DFT results

- CuPt-ordered GaAlAs2 in R3m, +1.2% uniaxial strain along [0001]: PET-OMAD-S (machine-learned potential) volume 23 Å³ per atom
- Ag9In5 in P3m1: PBEsol volume 20 Å³ per atom
- low quartz (silica), -1% (0001) biaxial strain: PBEsol volume 13 Å³ per atom [experiment: unstrained SiO2 (P3221): volume 12.55 Å³/atom (diffraction)]
- MoGeO4 in Cmmm, orthorhombic: SevenNet-0 (machine-learned potential) (remark: doubtful: it relaxed to a cell whose proportions differ from the given one's by over 8%) volume 11 Å³ per atom
- Cd2SSe in R3m: PBEsol volume 26 Å³ per atom
- ordered Zr0.25Ti0.75Si0.5Ge0.5 in Pm, monoclinic, at 8 GPa: r²SCAN volume 15 Å³ per atom
- ZrWSi in Ima2, orthorhombic: RPBE volume 17 Å³ per atom
- SrCaGaNbO6 in I-4: MACE-MPA-0 (machine-learned potential) volume 12 Å³ per atom
- Zn4SSe2Te in Pmm2, +1% uniaxial strain along [100]: PBEsol volume 23 Å³ per atom
- Pb2GeSi5 in Cm, -1% uniaxial strain along [010]: PBEsol volume 24 Å³ per atom
- tin monoxide in P63mc, hexagonal: LDA volume 19 Å³ per atom [experiment: SnO (P4/nmm): volume 17.46 Å³/atom (diffraction)]
- ordered GeTe0.5Se0.5 in R3m, rhombohedral, -3% (0001) biaxial strain: CHGNet 0.3.0 (machine-learned potential) volume 25 Å³ per atom
- Ag3Cu3Al2 in Pm, monoclinic: PBEsol volume 14 Å³ per atom
- YTiAl2O6 in I-42m, tetragonal: MACE-MPA-0+D3(BJ) (machine-learned potential) volume 10 Å³ per atom
- AuCu2AsSe3S in Cm, monoclinic, -1.5% strain applied along the [001] axis: PET-OMAD-S (machine-learned potential) volume 21 Å³ per atom
- ordered Si2.5Ge0.5Sb4 in Pm, monoclinic: PBEsol volume 32 Å³ per atom
- Sc3Al2GaN6 in C2/m: MACE-MPA-0 (machine-learned potential) volume 10 Å³ per atom
- ilmenite-type lithium tantalate in R-3, rhombohedral: SevenNet-0+D3(BJ) (machine-learned potential) volume 11 Å³ per atom [experiment: LiTaO3 (R3c): volume 10.56 Å³/atom (diffraction)]
- ordered Hf0.5Zr0.25Ti0.25O2 in C222, orthorhombic: PBEsol volume 13 Å³ per atom
- PbCaO2 in Pmma, orthorhombic: PBE volume 17 Å³ per atom
- Sr2ZrSnO6 in I4/m, tetragonal, +0.8% strain applied along the [001] axis: rigid-ion Morse (force field) volume 14 Å³ per atom
- Ag2CuSn in P21/m, monoclinic: PBE volume 18 Å³ per atom
- Mo3Si5C8 in P3m1, trigonal: r²SCAN volume 11 Å³ per atom
- NaCl-type thallium iodide: r2SCAN+rVV10 volume 42 Å³ per atom [experiment: TlI (Pm-3m): volume 36.99 Å³/atom (diffraction)]
- ZrMoCS in P-6m2, hexagonal, P-6m2 configuration, 0% heteroatomic pairs: PET-MAD-S 1.6 (machine-learned potential) volume 14 Å³ per atom
- TaCrN2 in Imm2, orthorhombic: PET-OMat-S (machine-learned potential) volume 10 Å³ per atom
- Sc2ZrSiO7 in Cm, monoclinic: SevenNet-l3i5 (machine-learned potential) volume 14 Å³ per atom
- ordered In0.5Ga0.5Se0.25Te0.75 in Pmm2, orthorhombic: MACE-MPA-0 (machine-learned potential) volume 27 Å³ per atom
- CdSnO2 in P4mm, tetragonal: LDA volume 16 Å³ per atom
- α-platinum dioxide in P63mc, hexagonal: PBE+D3(BJ) volume 12 Å³ per atom
- YGa4BN6 in P3m1: MACE-MPA-0 (machine-learned potential) volume 12 Å³ per atom
- LuLaRu6Si4 in P6/mmm, hexagonal, at 4.5 GPa: PBEsol volume 16 Å³ per atom